Computed values

We ran DFT-PBEsol on InAlN2(11-20) (P3m1) (t_film = 6.6 Å) and found that its ionization energy is 5.50 eV.
When 3C-SiC (F-43m) is calculated with DFT-HSE06, the theoretical max. energy gap near EF is 2.255 eV and the theoretical energy separation between the highest filled and lowest empty states is 2.255 eV. In the lab, it shows a band gap of 2.3 eV.
We ran r2SCAN+D3(BJ) on Bi substituting for Sn (site 1 of 2) in K2SnGeSb2 (P3m1) (1 in 8) (remark: doubtful: it includes the strain energy of another functional's geometry) and found that its energy of substitution is 0.74 eV.
When the Sn_Al defect in InAlS3 (R-3) (1 out of 6) is calculated with DFT-r2SCAN (remark: doubtful: it includes the strain energy of another functional's geometry), the energy of substitution is 2.78 eV.
We ran DFT-PBEsol on Ti2Nb3CN4(010) (Immm) (t_film = 8.6 Å) and found that its γ_surf is 1.54 J m-2.
When TaSiC2 (P3m1) is calculated with DFT-PBE, the unit cell dimension a is 3.220 angstrom, the length of lattice vector c is 5.556 angstrom, the theoretical density is 7.757 g/cm^3, the average nearest-neighbor distance is 1.970 angstrom and the minimum nearest-neighbour distance is 1.937 angstrom.
When the V_Ti⁰ defect in HfTiC2 (R-3m) (28-atom cell, μi = μi(pure element)) is calculated with SevenNet-l3i5 (machine-learned potential), the formation energy E_f is 7.67 eV.
When Ga2BP3 (Pm) is calculated with DFT-PBE, the unit cell dimension a is 6.409 angstrom, the unit-cell parameter b is 3.642 angstrom and the length of lattice vector c is 8.990 angstrom.